Calculated properties

delafossite CuRhO2 (space group R-3m) by PET-OMat-S (machine-learned potential) -> mean atomic volume 12 Å³ per atom [experiment: volume 11.71 Å³/atom (diffraction)]
NiAl3 (nickel trialuminide) (space group P-6m2) by PET-OMAD-S (machine-learned potential) -> single-crystal elastic constant C44 31.91 GPa, ν (Hill average) 0.350, longitudinal wave velocity of the polycrystalline aggregate 6.191 km/s, isotropic aggregate VS 2.977 km/s, ΘD (elastic) 411.7 K
Ag (silver) (space group Fm-3m) by PBEsol -> mean atomic volume 17 Å³ per atom [experiment: volume 17.05 Å³/atom (293 K, diffraction)]
zinc-blende beryllium selenide (space group F-43m), -2.4% uniaxial strain parallel to [110] by PBEsol -> longitudinal wave velocity of the polycrystalline aggregate 5.983 km/s, isotropic aggregate VS 3.526 km/s, ΘD (elastic) 455.7 K
rock-salt barium telluride (space group Fm-3m), external pressure of 2 GPa by PBEsol -> lattice constant a 6.823 Å, density 5.540 g/cm^3, average nearest-neighbor distance ⟨dNN⟩ 3.411 Å, shortest Ba–neighbor distance in the first coordination shell 3.411 Å, longest Ba–neighbour distance in the first coordination sphere 3.411 Å, relative change in volume ΔV/V0 -5.345 % [experiment: BaTe (Fm-3m) at ambient pressure: a = 7.007 Å (experiment), density 5.13 g/cm³ (298 K)]
LaYO3 (lanthanum yttrium oxide) (space group P3m1), external pressure of 6 GPa by PBE -> theoretical energy band gap 4.1 eV
Be1 Hg1 Te3 Zn1 (space group P3m1) by PBEsol -> lattice constant a 4.279 Å, lattice constant c 10.61 Å, density 6.491 g/cm^3, average nearest-neighbor distance ⟨dNN⟩ 2.564 Å
Al1 N2 Ti1 (space group P4/nmm) by MACE-MPA-0 (machine-learned potential) -> ΔEf -1.4 eV per atom